Compound	Symmetry	System	Functional	Remark	Highest Γ-point phonon frequency [cm⁻¹]	experimental value
WN2 (tungsten dinitride)	Fd-3m	+3% strain applied along the [001] axis	PBE	without LO-TO splitting	1201	-
MnFe2	P-3m1	-4.5% equibiaxial strain in (0001), other strain components zero	MEAM (force field)	without LO-TO splitting	260	-
rock-salt TiC	Fm-3m	at 7.5 GPa	PBEsol	without LO-TO splitting	568	-
TiGePTe2	-	2D form, in-plane ε_xx = ε_yy = +1%	PBEsol	without LO-TO splitting	291	-
AlB2-type tantalum diboride	P6/mmm	-	PBEsol	without LO-TO splitting	814	-
potarite (PdHg)	P4/mmm	biaxial ε_∥ = +4.5%, (001) plane	r2SCAN	without LO-TO splitting	146	-
willemite-II trisilicon tetranitride	I-43d	-	PBEsol	without LO-TO splitting	923	Si3N4 (P63/m): highest zone-centre phonon 1047 cm⁻¹ (Raman)
BaHfO2	R3m	-	MACE-MPA-0 (machine-learned potential)	without LO-TO splitting	570	-
hcp Li	P63/mmc	+5.4% shear strain between [11-20] and [1-100]	RPBE	without LO-TO splitting	322	-
hexagonal magnesium diboride	-	uniaxial [1-100] strain of +4.5%, laterally clamped	PET-OMAD-S (machine-learned potential)	without LO-TO splitting	742	-
calcite-type AlBO3	R-3c	-	r2SCAN	without LO-TO splitting	1266	-
In3SbP2	I-4m2	-	WC	without LO-TO splitting	299	In3SbP2 (alloy, F-43m): highest zone-centre phonon 295 cm⁻¹ (film, room-temperature Raman scattering)
In2AlSb3	I-4m2	biaxial ε_∥ = +1%, (001) plane	rev-vdW-DF2	without LO-TO splitting	290	-
AlBiO3	R-3	-	PBE+D3(BJ)	without LO-TO splitting	706	-
BiPSeTe2	R3m	-	optB88-vdW	without LO-TO splitting	252	-
ordered AlP0.25As0.75	P-4m2	-	r2SCAN	without LO-TO splitting	438	-
ordered Ta0.5Nb0.5P	Pc	+2% equibiaxial strain in (001), other strain components zero	PBEsol	without LO-TO splitting	384	-
wurtzite magnesium telluride	P6_3mc	wurtzite input cell	PBEsol	without LO-TO splitting	260	-
TiO2	P6222	-	PBE	without LO-TO splitting	953	TiO2 (rutile, P42/mnm): highest zone-centre phonon 24.78 THz, or 826.6 cm⁻¹ (B2g mode, Raman scattering)
CsYZn8	C2/m	-	PET-OMat-S (machine-learned potential)	without LO-TO splitting	195	-
sinoite (disilicon dinitride oxide)	-	biaxial ε_∥ = +1%, (100) plane	PBEsol	without LO-TO splitting	1063	-
ordered Cd0.2Hg0.8S0.2Te0.8	Imm2	-	Stillinger-Weber (force field)	without LO-TO splitting	341	-
cubic sodium tetraselenophosphate	I-43m	-	LDA	without LO-TO splitting	407	-
GeSi2	Imm2	biaxial ε_∥ = +0.8%, (001) plane	Tersoff (force field)	without LO-TO splitting	508	-